DFT results

* Ge$_{4}$Se$_{3}$Te, $\mathrm{Ga_{Ge}}$ center (next to 2 Se and 1 Te) in a sheet, 1-in-16 replacement: DFT-LDA (remark: doubtful: the k-mesh, or the interpolation on it, may be too coarse) calculated widest gap near the Fermi level 0.703 eV, calculated gap between filled and empty levels 0.000 eV
* Sb2SSeTe (R3m, #160): HSE calculated smallest direct gap 0.774 eV
* CrSiTe$_{3}$ (R$\bar{3}$), 2D form, layer count 2: rev-vdW-DF2 cleavage energy 0.32 J/m²
* Ga$_{3}$N$_{2}$As(100) surface (I$\bar{4}$m2), thickness t = 5.3 Å: PBE+D3 density of states within about 0.2 eV of the Fermi level 0.155 states/eV per atom
* α′-Ag$_{3}$In: GGA-PBE lattice constant a 4.236 Å, density 9.576 g/cm³, mean distance to the nearest neighbour 2.995 Å, shortest distance between two atoms 2.995 Å; vs experiment: a = 4.144 Å (diffraction)
* TaNbV$_{2}$O$_{10}$ (Pm): r²SCAN volume 15.2 Å³ per atom
* HfZrGe$_{2}$O$_{8}$ (I$\bar{4}$), neutral $\mathrm{Cu_{i}}$ center, 24 atoms per supercell, pure elements as reference: MACE-MPA-0 (machine-learned potential) formation energy 4.15 eV
* Pt$_{3}$PdSi$_{4}$ (Pm), neutral $\mathrm{H_{i}}$ center, 32-atom simulation cell: GGA-PBEsol largest shift of a host atom 0.172 Å
* MgO$_{2}$ (R$\bar{3}$m): MACE-MPA-0 (machine-learned potential) volume 10.5 Å³ per atom
* GeSi$_{2}$C$_{2}$Sn (I$\bar{4}$m2), neutral $\mathrm{C_{i}}$ center, 54-atom simulation cell: GGA-PBEsol largest shift of a host atom 1.101 Å
* zinc-blende SiGe: r²SCAN lattice constant a 5.543 Å, density 3.927 g/cm³, mean distance to the nearest neighbour 2.400 Å, mean distance from Si to its 4 nearest neighbours 2.400 Å
* MnS2 (Pa-3), (001) surface, 8.2 Å film: GGA-PBEsol (remark: doubtful) work function 4.74 eV